Calculated properties

| Compound | Space group | System | Method | Remark | Result | experiment |
|---|---|---|---|---|---|---|
| BiK2LiCl6 | R3, No. 146 | - | PBEsol | - | lowest optical-branch frequency at the BZ center (negative for an imaginary mode) 33.18 1/cm; ⟨ε∞⟩ 3.262; zero-frequency electronic refractive index (directional average) 1.806; optical birefringence (extraordinary minus ordinary) -0.004 | - |
| rhombohedral graphite (carbon) | R-3m, No. 166 | under 1.5 GPa | rev-vdW-DF2 | - | lowest optical-branch frequency at the BZ center (negative for an imaginary mode) 849.2 1/cm | - |
| AgScSe2 | R3m, No. 160 | - | r2SCAN | - | formation enthalpy -1.3 eV atom⁻¹ | - |
| Cr3N2 | R-3m, No. 166 | - | PBEsol | doubtful | average volume per atom 9 Å^3/atom | - |
| CdLiNaO2 | C2/m, No. 12 | - | LDA | doubtful | harmonic mean of the directional hole effective masses 0.758 m0 | - |
| Ge5C3 | Cm, No. 8 | +1% (001) biaxial strain | GFN1-xTB (tight binding) | - | computed energy band gap 0.0 eV | - |
| Mn3FeB2 | Fmm2, No. 42 | +2% (001) biaxial strain | r2SCAN | - | computed energy band gap 0.0 eV | - |
| Ni3Au | Pm-3m, No. 221 | - | PBEsol | - | magnetization M 0.4 μB/atom | Ni0.75Au0.25 (alloy, Fm-3m): saturation moment per atom = 0.32 μB (quenched solid solution, from saturation magnetisation extrapolated to 0 K) |
| La4Au3Ge | Pmm2 | - | PBEsol | - | average DOS within approximately ±0.4 eV of the Fermi level 0.923 states/eV per atom | - |
| hexagonal magnesium boron nitride | - | +1.5% (0001) biaxial strain, out-of-plane dimension fixed | HSE06 | - | lowest optical-branch frequency at the BZ center (negative for an imaginary mode) 57.19 1/cm | - |
| TaRu5 | P-62m | - | HSE06 | - | average DOS within approximately ±0.2 eV of the Fermi level 0.779 states/eV per atom | - |
| AlGa2P2Sb | Cm, No. 8 | cell parameters taken from Ga2AlP2As | LDA | - | computed energy band gap 0.7 eV | - |
| GaZr4N2S | P-6m2, No. 187 | - | PBEsol | - | lowest optical-branch frequency at the BZ center (negative for an imaginary mode) 92.49 1/cm; phonon contribution to the basal-plane electrical resistivity at room temperature 24.12 μΩ cm; c-axis ρe-ph at room temperature 77.80 μΩ cm; electron-phonon coupling parameter 0.446; conduction-electron mean free path at room temperature 5.528 nm | - |
| AlCuScLi | F-43m, No. 216 | - | MACE-MPA-0 (machine-learned potential) | - | longitudinal sound speed in the polycrystalline material 6.350 km s⁻¹; transverse acoustic velocity vT in polycrystalline form 3.982 km s⁻¹; Debye temperature (elastic) 526.0 K | - |
| wurtzite CdS | P63mc | -1% uniaxial strain along [1-100] | PET-OMat-S (machine-learned potential) | - | average volume per atom 26 Å^3/atom | unstrained CdS (P63mc): volume = 25.12 Å³/atom (diffraction) |
| NbTaSrCa2BaO9 | P3m1, No. 156 | - | PBEsol | doubtful | harmonic mean of the directional hole effective masses 1.893 m0 | - |
| MoIrPt | I4mm | - | r2SCAN | doubtful | electrical resistivity at 300 K 13 μΩ cm | - |
| PdRhLa2 | P4/mmm, No. 123 | - | HSE06 | - | average DOS within approximately ±0.2 eV of the Fermi level 0.533 states/eV per atom | - |
| CsRbLi4Bi2 | Pmm2 | - | r2SCAN | - | average volume per atom 33 Å^3/atom | - |
| AuLaBa2 | P4/mmm, No. 123 | - | HSE06 | - | C13 14.42 GPa; C33 28.94 GPa; C44 11.99 GPa; Poisson's ratio (Voigt–Reuss–Hill average) 0.299; longitudinal sound speed in the polycrystalline material 2.340 km s⁻¹; transverse acoustic velocity vT in polycrystalline form 1.252 km s⁻¹ | - |
| Ru2N | P63/mmc | - | PBEsol | - | average volume per atom 11 Å^3/atom | - |
| Hg2OS | Cm, No. 8 | - | vdW-DF3-opt1 | - | computed energy band gap 0.0 eV | - |
| ordered Ga0.25Al0.75As0.25Sb0.75 | R3m, No. 160 | uniaxial strain ∥ [1-100]: -1.5% | r2SCAN | - | computed energy band gap 0.6 eV | - |
| ordered BaHf0.75Zr0.25O3 | P4/mmm, No. 123 | - | MN12-SX | - | computed smallest valence-to-conduction band gap at the same k-point 5.422 eV | - |
| Al2Ga3BN6 | P3m1, No. 156 | - | HSE06 | - | average volume per atom 10 Å^3/atom | - |
| MoMgCl6 | R-3, No. 148 | - | PBEsol+SOC | - | computed energy band gap 0.0 eV | - |
| Zn3Se2Te | P3m1, No. 156 | - | PBEsol+U+D4 | - | Debye temperature (elastic) 252.3 K | - |
| MgHgZn2S4 | I-42m | - | r2SCAN+D3(BJ) | without LO-TO splitting | maximum zone-center phonon frequency (no LO-TO splitting) 386 1/cm | - |
| Rh2MoMg | P4/mmm, No. 123 | - | r2SCAN | - | average DOS within approximately ±0.2 eV of the Fermi level 0.668 states/eV per atom; polycrystalline shear modulus in the Voigt-Reuss-Hill approximation 96.90 GPa; Hill-averaged Young's modulus 246.1 GPa; C11 351.7 GPa; C12 88.17 GPa; C13 132.4 GPa | - |
| magnesium acetylide | P6/mmm, No. 191 | cell parameters taken from MgB2 | LAK | - | average DOS within approximately ±0.2 eV of the Fermi level 0.400 states/eV per atom; ⟨vF⟩ 7.681 10⁵ m/s | - |
| NiAs-type AlAs | P63/mmc | -2.4% biaxial strain in the (0001) plane | GFN1-xTB (tight binding) | doubtful: it relaxed to a cell whose proportions differ from the given one's by over 8% | lowest optical-branch frequency at the BZ center (negative for an imaginary mode) 110.8 1/cm | - |
| PdWNbZr | Immm, No. 71 | uniaxial strain ∥ [010]: -2% | r2SCAN | - | cell parameter a 3.443 Å; b-axis lattice constant 4.430 Å; c-axis length 18.08 Å; density ρ 11.43 g/cm³; mean nearest-neighbour distance 2.803 Å; shortest bond length from Pd to its first coordination sphere 2.798 Å | - |